DFT results

* rhombohedral ScVNO (11-20) in R3m, 6.0 Å thick film: GGA-PBE (remark: doubtful) N(E) within ~0.2 eV of E<sub>F</sub> 0.673 states/eV per atom
* TaNbCS2, sheet: MACE-MPA-0 (machine-learned potential) alloy formation energy referenced to the corresponding Nb<sub>2</sub>CS<sub>2</sub> and Ta<sub>2</sub>CS<sub>2</sub> sheets -5.658 meV per atom
* rhombohedral Si<sub>3</sub>C in R3m: GGA-PBEsol cell parameter a 3.292 Å, lattice parameter c 18.05 Å, density 2.830 g/cm³, nearest-neighbor distance averaged over all atoms 2.011 Å, closest atom–atom distance 1.905 Å
* monoclinic Ga<sub>2</sub>Sc<sub>3</sub>InN<sub>6</sub> in Cm: GGA-PBEsol average volume per atom 11 Å3/atom
* delafossite CuRhO<sub>2</sub>: LDA+U theoretical largest gap near E<sub>F</sub> 0.700 eV, theoretical electronic gap between occupied and empty levels 0.700 eV; vs observed: optical gap = 1.9 eV (roughly, at an unstated temperature, by diffuse reflectance, on a powder)
* alpha-Co (0001) in P6<sub>3</sub>/mmc, 15.8 Å thick film: GGA-PBE magnetization M 1.6 μ_B/atom
* HfSnTeSSe<sub>2</sub>, freestanding sheet: GGA-PBE (remark: doubtful) electron work function 5.5 eV
* orthorhombic WMo<sub>2</sub> (001) in Fmmm, 13.4 Å thick film: EAM (force field) surface energy per unit area 2.1 J/m^2
* CuSb4AlTe8 in C2/m: HSE (remark: doubtful: the step to a band edge, which was taken from another method's bands, may not hold here) theoretical energy band gap 0.0 eV
* orthorhombic BaSrZrTiO<sub>6</sub> in Pmm2: GGA-PBEsol average nearest-neighbor distance around Sr (CN = 12) 2.872 Å
* hexagonal MoSeTe in P6<sub>3</sub>mc, freestanding sheet, 3-layer: PBE+D3(BJ) energy of cleavage 0.7 J/m^2
* orthorhombic SnGe<sub>2</sub>SiO<sub>8</sub> in Pmmn: GGA-PBEsol average volume per atom 10 Å3/atom